Simulation summary

## TlAlTi2O6 (space group Immm)
r2SCAN+rVV10 results
volume per atom: 13 Å3/atom

## Hg5O4Cl2 (space group P-1)
r2SCAN+D4 results
volume per atom: 19 Å3/atom
measured: Hg5O4Cl2 (Ibam): volume 18.49 Å³/atom (diffraction)

## Ni2FeS4 (space group Fd-3m)
r2SCAN results
volume per atom: 16 Å3/atom
measured: volume 15.14 Å³/atom (diffraction)

## SrThF4 (space group I4/mcm)
r2SCAN results
volume per atom: 17 Å3/atom

## V6AlP (space group F4132)
PBE results
volume per atom: 13 Å3/atom

## CaCo3V4O12 (space group R-3)
r2SCAN+U results
volume per atom: 10 Å3/atom

## CaIF (space group P4/nmm)
rev-vdW-DF2 results
volume per atom: 24 Å3/atom

## Cr4O3(AsO4)2 (space group P-1)
r2SCAN+U results
volume per atom: 11 Å3/atom

## AgReO4 (space group I41/amd)
r2SCAN results
volume per atom: 16 Å3/atom
measured: AgReO4 (I41/a): volume 14.18 Å³/atom (297 K, diffraction)

## Fe4O5Cl2 (space group Immm)
r2SCAN+U+rVV10 results
volume per atom: 15 Å3/atom

## GdNiGe3 (space group Cmmm)
r2SCAN results
volume per atom: 18 Å3/atom

## Na2ZnSiS4 (space group Pna21)
HSEsol results
volume per atom: 21 Å3/atom

## Li8Pb2Bi (space group R-3m)
r2SCAN results
volume per atom: 19 Å3/atom

## Rb2PbCl6 (space group Fm-3m)
r2SCAN+rVV10 results
volume per atom: 29 Å3/atom
measured: volume 29.63 Å³/atom (diffraction)

## Tl4TiS4 (space group Cc)
PBE results
volume per atom: 32 Å3/atom

## trifluorochlorosilane (space group P21/c)
r2SCAN+rVV10 results
volume per atom: 18 Å3/atom

## Li2MgSnS4 (space group Pna21)
r2SCAN results
volume per atom: 22 Å3/atom

## CoH (space group P63/mmc)
PBE results
volume per atom: 6 Å3/atom

## NaBeF3 (space group Pm-3m)
r2SCAN results
volume per atom: 9 Å3/atom

## Mn3Rh4Bi (space group R-3m)
r2SCAN+rVV10 results
volume per atom: 15 Å3/atom

## Fe4Co3Al (space group Im-3m)
r2SCAN results
volume per atom: 12 Å3/atom

## Y2FeSi2 (space group C2/m)
r2SCAN results
volume per atom: 19 Å3/atom

## LiRhIrAs (space group P4/nmm)
r2SCAN results
volume per atom: 13 Å3/atom

## LiMnGeF7 (space group P3)
r2SCAN+rVV10 results
volume per atom: 11 Å3/atom

## K2NaFeO2 (space group Ibam)
r2SCAN results
volume per atom: 18 Å3/atom

## lithium beryllium phosphate (space group I-4)
r2SCAN results
volume per atom: 10 Å3/atom

## Pb2CdF6 (space group P-62m)
r2SCAN results
volume per atom: 14 Å3/atom

## CoTcO4 (space group I41md)
r2SCAN results
volume per atom: 10 Å3/atom

## RbMnVO4 (space group P63)
PBE results
volume per atom: 19 Å3/atom

## TaNbO5 (space group P-6m2)
PBE results
volume per atom: 21 Å3/atom

## LiBe2BS4 (space group Pmn21)
PBE results
volume per atom: 15 Å3/atom

## ferrous hydroxychloride (space group R-3)
r2SCAN results
volume per atom: 11 Å3/atom
measured: Fe2(OH)3Cl (Pnma): volume 11.50 Å³/atom (293 K, diffraction)